{"formula": "Ta2AlC MAX phase", "experimental value": "bulk modulus 251 GPa (MAX phase)", "xc": "B3LYP", "incompressibility [GPa]": 190}
{"formula": "rock-salt YbS", "sg": "Fm-3m", "experimental value": "zone-centre LO phonon 276 cm⁻¹ (77 K, IR)", "xc": "SCAN", "remark": "the same as without the splitting, since it is a metal in SCAN", "frequency of the highest optical mode at Γ with LO–TO splitting [cm^-1]": 232}
{"formula": "ottemannite Sn2S3", "sg": "Pnma", "xc": "HSE", "computed lowest direct bandgap [eV]": 1.70}
{"formula": "Ba3Zr2S7", "sg": "P42/mnm, No. 136", "experimental value": "volume 26.32 Å³/atom (153 K, diffraction)", "xc": "RPBE", "average volume per atom [Å^3/atom]": 27.9}